{"formula": "AlIn3O6", "sg": "R-3", "case": "R3 order with 12% unlike pairs", "xc": "PBE", "remark": "doubtful: it includes the strain energy of another functional's geometry", "formation energy from the elements [eV atom⁻¹]": -1.8}
{"formula": "Ag2Hg intermetallic", "sg": "P6/mmm, hexagonal", "case": "constrained to the Ag2Bi lattice", "xc": "PBE", "remark": "without LO-TO splitting", "highest phonon wavenumber at q = 0 (without LO–TO splitting) [cm^-1]": 107}
{"formula": "HfC", "sg": "P63mc", "xc": "LDA", "average volume per atom [A^3/atom]": 14}
{"formula": "cuprite (cuprous oxide)", "xc": "WC", "bulk modulus B [GPa]": 131, "lab value": "bulk modulus 105 GPa"}
{"formula": "CuAu-ordered Ga2SbAs", "sg": "P-4m2, tetragonal", "case": "(001) in-plane biaxial strain of -0.5%", "xc": "PBE", "unit cell dimension a [angstrom]": 4.214, "c [angstrom]": 6.008, "density [g cm⁻³]": 5.232, "average nearest-neighbour interatomic distance [angstrom]": 2.559, "shortest bond length from As to its first coordination sphere [angstrom]": 2.530, "d_max from As to its first coordination shell [angstrom]": 2.530}
{"formula": "Nb3TiO8", "sg": "Cmmm", "case": "-4.5% uniaxial strain along [010], other dimensions held", "xc": "r2SCAN", "calculated energy gap [eV]": 0.0}
{"formula": "C15 CaAl2", "sg": "Fd-3m", "xc": "rev-vdW-DF2", "bulk modulus B [GPa]": 52, "lab value": "bulk modulus 47 GPa"}
{"formula": "C15 PbAu2", "case": "(001) in-plane biaxial strain of -1.6%", "xc": "EAM (force field)", "average volume per atom [A^3/atom]": 21, "lab value": "unstrained PbAu2 (Fd-3m): volume 20.75 Å³/atom (diffraction)"}
{"formula": "calcium fluoride", "sg": "Fm-3m, cubic", "case": "(001) in-plane biaxial strain of -1%", "xc": "PBEsol", "remark": "without LO-TO splitting", "highest phonon wavenumber at q = 0 (without LO–TO splitting) [cm^-1]": 332, "lab value": "unstrained CaF2 (fluorite, Fm-3m): highest zone-centre phonon 323 cm⁻¹ (single crystal, 300 K, Raman spectroscopy)"}
{"formula": "ZrHf2SiO8", "sg": "C222, orthorhombic", "case": "constrained to the Hf2ZrTiO8 lattice", "xc": "HSE03", "calculated energy gap [eV]": 5.3}
{"formula": "yttrium nickel borocarbide", "sg": "I4/mmm, tetragonal", "xc": "PBEsol", "c-axis resistivity scaling figure of merit (ρ0λ) [10⁻¹⁶ Ω m²]": 13.01}
{"formula": "In2PAs", "sg": "P-4m2, tetragonal", "case": "(001) in-plane biaxial strain of +2.25%", "xc": "PET-OMat-S (machine-learned potential)", "lowest zone-center optical phonon frequency (negative if imaginary) [cm^-1]": 60.25}
{"formula": "Mn2SeTe", "sg": "P-6m2, hexagonal", "xc": "PBEsol", "remark": "doubtful", "average DOS within approximately ±0.2 eV of the Fermi level [states/eV per atom]": 0.242}
{"formula": "Hf2NbTi5Si8 (hafnium niobium titanium silicide)", "sg": "Pmm2, orthorhombic", "case": "(010) in-plane biaxial strain of +2.4%", "xc": "optB88-vdW", "calculated energy gap [eV]": 0.0}
{"formula": "RbVO2 (rubidium vanadium oxide)", "sg": "P4/mmm, tetragonal", "xc": "PBE", "net spin moment [μB/atom]": 0.5}
{"formula": "AlGa2N3 (aluminum gallium nitride)", "sg": "Cm, monoclinic", "xc": "SevenNet-l3i5 (machine-learned potential)", "ΔE relative to the Cc configuration [meV per atom]": 2.443}